Calculated properties

With PET-OMAD-S (machine-learned potential), we obtain for A15 Nb3Au a VRH shear modulus G of 55.17 GPa, a VRH Young's modulus of 150.0 GPa, an elastic stiffness constant C11 of 306.8 GPa, an elastic stiffness constant C12 of 114.0 GPa, an elastic stiffness constant C44 of 37.30 GPa and a polycrystalline Poisson's ratio ν (Hill average) of 0.360. Calculations on BiSb3Se2Te4 (Cm) with PET-OMat-S+D3(BJ) (machine-learned potential) yield a VRH shear modulus G of 16.22 GPa and a VRH Young's modulus of 40.51 GPa. Calculations on diamond cubic Si (Fd-3m) with Tersoff (force field) yield a VRH shear modulus G of 57.13 GPa, a VRH Young's modulus of 143.8 GPa, an elastic stiffness constant C11 of 169.3 GPa, an elastic stiffness constant C12 of 64.18 GPa, an elastic stiffness constant C44 of 60.39 GPa and a polycrystalline Poisson's ratio ν (Hill average) of 0.259. As measured, it has a shear modulus of 66.6 GPa (isotropic aggregate from single-crystal data), a Young's modulus of 162 GPa, a C11 of 165.7 GPa (single crystal, 298 K, adiabatic), a C12 of 64 GPa (cubic, single crystal, 298 K, adiabatic), a C44 of 80 GPa (cubic, single crystal, 298 K, adiabatic) and a Poisson's ratio of 0.28 (298 K). With PET-MAD-S 1.6+D3(BJ) (machine-learned potential), we obtain for BiSbS2Te (P2/m) a VRH shear modulus G of 18.31 GPa, a VRH Young's modulus of 47.11 GPa, a maximum phonon frequency at Γ (simulation cell) of 261.5 cm⁻¹ and a polycrystalline Poisson's ratio ν (Hill average) of 0.286. Calculations on magnesium cadmium copper oxide (MgCdCuO3) (Cm) with MACE-MPA-0 (machine-learned potential) yield a VRH shear modulus G of 24.51 GPa, a VRH Young's modulus of 68.11 GPa and a maximum phonon frequency at Γ (simulation cell) of 515.2 cm⁻¹. With PET-MAD-S 1.6+D3(BJ) (machine-learned potential), we obtain for Hg4TeSe3 (P-43m) a VRH shear modulus G of 11.79 GPa, a VRH Young's modulus of 32.61 GPa, a maximum phonon frequency at Γ (simulation cell) of 166.2 cm⁻¹, a formation energy referenced to the F-43m phases of HgTe and HgSe of 7.306 meV/atom, a polycrystalline Poisson's ratio ν (Hill average) of 0.382 and an aggregate compressional wave velocity VP of 2.799 km/s. Calculations on NbSeSBr2 (Cm) with PET-OMAD-S+D3(BJ) (machine-learned potential) yield a VRH shear modulus G of 21.77 GPa, a VRH Young's modulus of 54.04 GPa, a maximum phonon frequency at Γ (simulation cell) of 467.5 cm⁻¹, a formation energy referenced to the C2/m phases of NbSe2Br2 and NbS2Br2 of 4.727 meV/atom and a polycrystalline Poisson's ratio ν (Hill average) of 0.241. Calculations on PdPt3SiGe3 (I4mm) with PET-OMAD-S (machine-learned potential) yield a VRH shear modulus G of 46.91 GPa, a VRH Young's modulus of 128.3 GPa, an elastic stiffness constant C11 of 251.4 GPa, an elastic stiffness constant C12 of 79.93 GPa, an elastic stiffness constant C13 of 125.3 GPa and an elastic stiffness constant C33 of 321.6 GPa. With MACE-MPA-0 (machine-learned potential), we obtain for lithium thallium telluride (Li3TlTe3) (Pm-3m) a VRH shear modulus G of 10.45 GPa, a VRH Young's modulus of 28.02 GPa, an elastic stiffness constant C11 of 51.10 GPa, an elastic stiffness constant C12 of 18.53 GPa and an elastic stiffness constant C44 of 7.70 GPa. With MACE-MPA-0 (machine-learned potential), we obtain for Ba2OI2 (Ibam) a VRH shear modulus G of 10.29 GPa, a VRH Young's modulus of 26.91 GPa and a polycrystalline Poisson's ratio ν (Hill average) of 0.307. Calculations on TiMoN (I41md) with PET-OMat-S (machine-learned potential) yield a VRH shear modulus G of 75.24 GPa, a VRH Young's modulus of 200.9 GPa, an elastic stiffness constant C11 of 386.7 GPa, an elastic stiffness constant C12 of 160.8 GPa, an elastic stiffness constant C13 of 141.2 GPa and an elastic stiffness constant C33 of 235.2 GPa. With MACE-MPA-0 (machine-learned potential), we obtain for potassium thallium silver selenide (KTlAg6Se4) (Cm) a VRH shear modulus G of 8.31 GPa, a VRH Young's modulus of 22.62 GPa, a maximum phonon frequency at Γ (simulation cell) of 160.8 cm⁻¹, a formation energy referenced to the C2/m phases of KAg3Se2 and TlAg3Se2 of -0.423 meV/atom, a polycrystalline Poisson's ratio ν (Hill average) of 0.362 and an aggregate compressional wave velocity VP of 2.398 km/s. Calculations on Y3LuO6 (R3) with MACE-MPA-0+D3(BJ) (machine-learned potential) yield a VRH shear modulus G of 64.60 GPa, a VRH Young's modulus of 168.6 GPa, a maximum phonon frequency at Γ (simulation cell) of 585.4 cm⁻¹, a formation energy referenced to the R-3c phases of Y2O3 and Lu2O3 of 0.726 meV/atom, a polycrystalline Poisson's ratio ν (Hill average) of 0.305 and an aggregate compressional wave velocity VP of 6.073 km/s. With MACE-MPA-0 (machine-learned potential), we obtain for Co3IrGa12 intermetallic (Amm2) a VRH shear modulus G of 51.23 GPa, a VRH Young's modulus of 131.6 GPa, a maximum phonon frequency at Γ (simulation cell) of 285.8 cm⁻¹, a formation energy referenced to the P42/mnm phases of IrGa3 and CoGa3 of 0.861 meV/atom, a polycrystalline Poisson's ratio ν (Hill average) of 0.285 and an aggregate compressional wave velocity VP of 4.702 km/s. Calculations on ScInN2 (Cm) with PET-MAD-S 1.6+D3(BJ) (machine-learned potential) yield a VRH shear modulus G of 123.7 GPa, a VRH Young's modulus of 307.9 GPa, a polycrystalline Poisson's ratio ν (Hill average) of 0.245, an aggregate compressional wave velocity VP of 7.439 km/s, a polycrystalline shear wave velocity of 4.325 km/s and a ΘD (elastic) of 627.7 K. With PET-MAD-S 1.6 (machine-learned potential), we obtain for Al5PAs3Sb (R3m) a VRH shear modulus G of 37.60 GPa, a VRH Young's modulus of 94.64 GPa, an elastic stiffness constant C11 of 119.9 GPa, an elastic stiffness constant C12 of 40.37 GPa, an elastic stiffness constant C13 of 33.02 GPa and an elastic stiffness constant C33 of 135.8 GPa. With PET-OMAD-S (machine-learned potential), we obtain for Na6AsPSe8 (P-4) a VRH shear modulus G of 9.25 GPa, a VRH Young's modulus of 24.21 GPa, a maximum phonon frequency at Γ (simulation cell) of 412.8 cm⁻¹ and a formation energy referenced to the P-421c phases of Na3AsSe4 and Na3PSe4 of -0.443 meV/atom. Calculations on fcc Y with r²SCAN (remark: doubtful) yield a VRH shear modulus G of 17.61 GPa, a polycrystalline Poisson's ratio ν (Hill average) of 0.299, an aggregate compressional wave velocity VP of 3.712 km/s, a polycrystalline shear wave velocity of 1.987 km/s and a ΘD (elastic) of 205.8 K. Measurements on Y (P63/mmc) find a longitudinal speed of sound of 4.38 km/s. Measurements on Y (hcp, P63/mmc) find a shear modulus of 25.8 GPa and a Debye temperature of 219 K (298 K, diffraction, X-ray Debye-Waller factors). Measurements on Y (α, P63/mmc) find a Poisson's ratio of 0.243 and a transverse speed of sound of 2420 m/s. Calculations on Ti4Si3Ge (P2/m) with PET-OMat-S (machine-learned potential) yield a VRH shear modulus G of 54.01 GPa and a VRH Young's modulus of 141.2 GPa. Calculations on defect chalcopyrite CdIn2Se4 with PET-OMAD-S (machine-learned potential) yield a VRH shear modulus G of 16.06 GPa, a VRH Young's modulus of 40.55 GPa, an elastic stiffness constant C11 of 39.42 GPa, an elastic stiffness constant C12 of 20.48 GPa, an elastic stiffness constant C13 of 23.07 GPa and an elastic stiffness constant C33 of 44.87 GPa. Calculations on indium gallium aluminum phosphide (InGaAlP3) (Cm) with PET-MAD-S 1.6 (machine-learned potential) yield a VRH shear modulus G of 41.13 GPa and a VRH Young's modulus of 104.0 GPa. With GFN1-xTB (tight binding), we obtain for In4P3Sb (P-43m) a VRH shear modulus G of 12.53 GPa, a VRH Young's modulus of 35.24 GPa, an elastic stiffness constant C11 of 76.99 GPa, an elastic stiffness constant C12 of 55.04 GPa, an elastic stiffness constant C44 of 13.69 GPa and a polycrystalline Poisson's ratio ν (Hill average) of 0.406. Calculations on CoAg intermetallic (P4/nmm) with EAM (force field) yield a VRH shear modulus G of 45.98 GPa, a VRH Young's modulus of 123.9 GPa, an elastic stiffness constant C11 of 209.3 GPa, an elastic stiffness constant C12 of 82.17 GPa, an elastic stiffness constant C13 of 121.9 GPa and an elastic stiffness constant C33 of 151.0 GPa. Calculations on CsSrBr2Cl (Pm) with rev-vdW-DF2 yield a VRH shear modulus G of 9.23 GPa, a VRH Young's modulus of 23.97 GPa, a maximum phonon frequency at Γ (simulation cell) of 245.9 cm⁻¹, a polycrystalline Poisson's ratio ν (Hill average) of 0.298, an aggregate compressional wave velocity VP of 3.059 km/s and a polycrystalline shear wave velocity of 1.641 km/s. Calculations on Ga4Al3PAs6 (R3m) with PET-OMat-S+D3(BJ) (machine-learned potential) yield a VRH shear modulus G of 40.53 GPa, a VRH Young's modulus of 102.1 GPa, an elastic stiffness constant C11 of 132.8 GPa, an elastic stiffness constant C12 of 43.57 GPa, an elastic stiffness constant C13 of 35.69 GPa and an elastic stiffness constant C33 of 142.0 GPa. Calculations on RuNiGeSi (Pm) with PBE yield a VRH shear modulus G of 96.65 GPa and a VRH Young's modulus of 244.9 GPa. Calculations on Mg2SiO4 (Fd-3m) with PBEsol yield a VRH shear modulus G of 119.1 GPa, a VRH Young's modulus of 294.0 GPa, an elastic stiffness constant C11 of 327.4 GPa, an elastic stiffness constant C12 of 113.0 GPa, an elastic stiffness constant C44 of 127.7 GPa and a polycrystalline Poisson's ratio ν (Hill average) of 0.234. Measurements on it find a shear modulus of 119 GPa (single crystal, Brillouin scattering), a C11 of 327 GPa (γ, ringwoodite, spinel, 298 K), a C12 of 114 GPa (ringwoodite (γ), single crystal, Brillouin scattering) and a C44 of 126 GPa (ringwoodite, single crystal, 298 K, adiabatic). Measurements on Mg2SiO4 (forsterite, Pnma) find a Young's modulus of 201.39 GPa. Measurements on Mg2SiO4 (orthorhombic, Pnma) find a Poisson's ratio of 0.239 (polycrystal, 293 K, isotropic average from single-crystal data). Calculations on Cd4Zn2TeS5 (C2) with PET-MAD-S 1.6+D3(BJ) (machine-learned potential) yield a VRH shear modulus G of 19.34 GPa, a VRH Young's modulus of 52.50 GPa, a maximum phonon frequency at Γ (simulation cell) of 308.3 cm⁻¹, a formation energy referenced to the C2 phases of Cd2ZnTe3 and Cd2ZnS3 of 21.15 meV/atom, a polycrystalline Poisson's ratio ν (Hill average) of 0.357 and an aggregate compressional wave velocity VP of 4.197 km/s. Calculations on titanium molybdenum nitride (TiMoN2) (P-6m2) with PET-MAD-S 1.6 (machine-learned potential) yield a VRH shear modulus G of 171.7 GPa, a VRH Young's modulus of 414.8 GPa, an elastic stiffness constant C11 of 471.1 GPa, an elastic stiffness constant C12 of 157.7 GPa, an elastic stiffness constant C13 of 91.72 GPa and an elastic stiffness constant C33 of 508.2 GPa. With PET-MAD-S 1.6 (machine-learned potential), we obtain for titanium nitride (Ti2N) (R-3m) a VRH shear modulus G of 66.49 GPa, a VRH Young's modulus of 176.1 GPa, an elastic stiffness constant C11 of 330.3 GPa, an elastic stiffness constant C12 of 92.78 GPa, an elastic stiffness constant C13 of 80.15 GPa and an elastic stiffness constant C33 of 334.4 GPa. Calculations on Ga4In4As3PSb4 (P3m1) with PET-OMat-S+D3(BJ) (machine-learned potential) yield a VRH shear modulus G of 26.03 GPa, a VRH Young's modulus of 66.93 GPa, an elastic stiffness constant C11 of 89.90 GPa, an elastic stiffness constant C12 of 38.72 GPa, an elastic stiffness constant C13 of 24.57 GPa and an elastic stiffness constant C33 of 112.7 GPa. Calculations on titanium tantalum aluminum carbide (Ti3Ta3Al2C4) (P3m1) with PET-OMAD-S (machine-learned potential) yield a VRH shear modulus G of 119.1 GPa, a VRH Young's modulus of 291.0 GPa, an elastic stiffness constant C11 of 327.4 GPa, an elastic stiffness constant C12 of 90.90 GPa, an elastic stiffness constant C13 of 109.3 GPa and an elastic stiffness constant C33 of 295.4 GPa.